DFT results

Calculations on hexagonal Pt3In in #194 with HSE yield a density of states N(E) averaged over approximately EF ± 0.2 eV of 0.680 states/eV per atom. Calculations on tetragonal Au2NiIn in #139 with AM05 yield a density of states N(E) averaged over approximately EF ± 0.2 eV of 0.497 states/eV per atom and an average electron speed at the Fermi level of 7.573 10⁵ m/s. Calculations on tetragonal Pd4PtAg4 in #139 (under uniaxial strain of +2% in the [001] direction) with r²SCAN yield a density of states N(E) averaged over approximately EF ± 0.2 eV of 0.475 states/eV per atom, an energy relative to the unstrained structure of 1.435 meV per atom and a uniaxial stress (tension positive) of 1.446 GPa. With rev-vdW-DF2, we obtain for orthorhombic ordered Hf0.5Ti1.5CN in #47 a density of states N(E) averaged over approximately EF ± 0.2 eV of 0.290 states/eV per atom. Calculations on PtCu2Al2 in P3m1 with HSE yield a density of states N(E) averaged over approximately EF ± 0.2 eV of 0.263 states/eV per atom. Calculations on cubic ZrPt3 ((001) biaxial strain, ε = -0.75%) with DFT-LDA yield a density of states N(E) averaged over approximately EF ± 0.2 eV of 0.145 states/eV per atom, an energy relative to the unstrained structure of 2.336 meV per atom and an average of the two in-plane principal stresses (tension taken as positive) of -3.084 GPa. With SCAN+rVV10, we obtain for CrB-type NbB in Cmcm (+4.5% shear strain between [001] and [010]) a density of states N(E) averaged over approximately EF ± 0.2 eV of 0.224 states/eV per atom, an average electron speed at the Fermi level of 6.152 10⁵ m/s, an energy relative to the unstrained structure of 13.95 meV per atom and a τ of 8.670 GPa. Calculations on MoNi2Ru in P4/mmm with WC yield a density of states N(E) averaged over approximately EF ± 0.2 eV of 1.591 states/eV per atom and an average electron speed at the Fermi level of 2.555 10⁵ m/s. Calculations on hexagonal Ti4InO2S in #187 (lattice fixed to that of Ti4InN2S) with DFT-LDA yield a density of states N(E) averaged over approximately EF ± 0.2 eV of 0.687 states/eV per atom. Calculations on tetragonal Sr2YLaIr in #123 with revTPSS yield a density of states N(E) averaged over approximately EF ± 0.2 eV of 1.017 states/eV per atom. Calculations on RhNiHg2 in P4/mmm (on the lattice of RhNiZn2) with GGA-PBEsol yield a density of states N(E) averaged over approximately EF ± 0.2 eV of 0.274 states/eV per atom, an average electron speed at the Fermi level of 6.611 10⁵ m/s and a largest single-site spin moment (m_max) of 0.000 μB. In experiments on In (I4/mmm), the plasma energy is 10.9 eV (unrestricted Drude plus two-Lorentz fit). Calculations on rhombohedral In in #166 with vdW-DF-C09 yield a density of states N(E) averaged over approximately EF ± 0.2 eV of 0.523 states/eV per atom, a direction-averaged Drude plasma frequency of 9.462 eV, a basal-plane Drude plasma energy ħω_p of 9.196 eV, a ħω_p,c of 9.972 eV, a mean ρ0 × λ over crystal directions of 7.924 10⁻¹⁶ Ω m² and a bulk resistivity × MFP, basal plane of 8.284 10⁻¹⁶ Ω m². Calculations on Ba2IrO6 in Fm-3m with DFT-LDA yield a density of states N(E) averaged over approximately EF ± 0.2 eV of 0.591 states/eV per atom. Calculations on hexagonal TiRhAl2 in #187 with LAK yield a density of states N(E) averaged over approximately EF ± 0.2 eV of 0.739 states/eV per atom and an average electron speed at the Fermi level of 3.643 10⁵ m/s. Calculations on orthorhombic ordered BaZn0.5Cd1.5Ge2 in #21 with GGA-PBEsol yield a density of states N(E) averaged over approximately EF ± 0.2 eV of 0.249 states/eV per atom. With r²SCAN, we obtain for orthorhombic HfMoB2 in #38 (lattice fixed to that of TaMoB2) a density of states N(E) averaged over approximately EF ± 0.2 eV of 0.136 states/eV per atom, a direction-averaged Drude plasma frequency of 3.005 eV and a mean ρ0 × λ over crystal directions of 31.79 10⁻¹⁶ Ω m². Calculations on tetragonal ZrTiMo in #107 with HSE yield a density of states N(E) averaged over approximately EF ± 0.2 eV of 1.047 states/eV per atom and an average electron speed at the Fermi level of 2.956 10⁵ m/s. Calculations on BaAu2Ge2 in I4/mmm with mBEEF yield a density of states N(E) averaged over approximately EF ± 0.2 eV of 0.363 states/eV per atom. With HSE, we obtain for tetragonal IrPdGe4 in #123 (lattice fixed to that of IrNiGe4) a density of states N(E) averaged over approximately EF ± 0.2 eV of 0.197 states/eV per atom. Calculations on tetragonal AgNiZn2 in #123 with r²SCAN yield a density of states N(E) averaged over approximately EF ± 0.2 eV of 0.424 states/eV per atom, an average electron speed at the Fermi level of 6.784 10⁵ m/s, a direction-averaged Drude plasma frequency of 7.252 eV, a basal-plane Drude plasma energy ħω_p of 6.772 eV, a ħω_p,c of 8.128 eV and a mean ρ0 × λ over crystal directions of 7.796 10⁻¹⁶ Ω m². Calculations on fluorite-type PtSn2 in Fm-3m (+2% biaxial strain in the (111) plane) with GGA-PBEsol yield a density of states N(E) averaged over approximately EF ± 0.2 eV of 0.370 states/eV per atom, an average electron speed at the Fermi level of 8.441 10⁵ m/s, an energy relative to the unstrained structure of 7.867 meV per atom and an average of the two in-plane principal stresses (tension taken as positive) of 2.726 GPa. With r²SCAN, we obtain for Pt2Mo-type VNi2 in Immm a density of states N(E) averaged over approximately EF ± 0.2 eV of 0.816 states/eV per atom and an average electron speed at the Fermi level of 3.641 10⁵ m/s. Calculations on tetragonal Pd5GaP in #123 with HSEsol yield a density of states N(E) averaged over approximately EF ± 0.2 eV of 0.109 states/eV per atom. With HSE, we obtain for AlTe in Fm-3m (-0.75% uniaxial strain along [001]) a density of states N(E) averaged over approximately EF ± 0.2 eV of 0.421 states/eV per atom, an average electron speed at the Fermi level of 10.07 10⁵ m/s, an energy relative to the unstrained structure of 0.584 meV per atom and a uniaxial stress (tension positive) of -0.952 GPa. With HSE, we obtain for tetragonal MgLaPd2Al in #119 a density of states N(E) averaged over approximately EF ± 0.2 eV of 0.480 states/eV per atom. With AM05, we obtain for tetragonal Rh2AgIn3 in #123 a density of states N(E) averaged over approximately EF ± 0.2 eV of 0.436 states/eV per atom. Calculations on tetragonal LuCoIrGe2 in #119 (lattice fixed to that of LaCoIrGe2) with GGA-PBEsol yield a density of states N(E) averaged over approximately EF ± 0.2 eV of 0.485 states/eV per atom. With WC, we obtain for tetragonal LaNi2Ga2 in #139 a density of states N(E) averaged over approximately EF ± 0.2 eV of 0.860 states/eV per atom. With DFT-LDA, we obtain for orthorhombic GaAlNAs in #17 ((010) biaxial strain, ε = +2%) (remark: doubtful: the average over energy may be far from the value at the Fermi level itself, and can even change the other way) a density of states N(E) averaged over approximately EF ± 0.2 eV of 0.165 states/eV per atom. Calculations on monoclinic TaZrSi4 in #8 with LDA (VWN) yield a density of states N(E) averaged over approximately EF ± 0.2 eV of 0.473 states/eV per atom. Calculations on tetragonal Ag2ZnAsS4 in #121 with GGA-PBEsol yield a density of states N(E) averaged over approximately EF ± 0.2 eV of 0.333 states/eV per atom, a G_VRH of 8.29 GPa, an isotropic Young's modulus in the Voigt–Reuss–Hill (VRH) scheme of 23.88 GPa, a C11 of 78.14 GPa, a C12 of 57.93 GPa and a C13 of 62.53 GPa. Calculations on beta1-Cu3Al in #225 (under uniaxial strain of -0.75% in the [111] direction) with BLYP yield a density of states N(E) averaged over approximately EF ± 0.2 eV of 0.270 states/eV per atom, an average electron speed at the Fermi level of 12.03 10⁵ m/s, an energy relative to the unstrained structure of 0.432 meV per atom and a uniaxial stress (tension positive) of -1.576 GPa.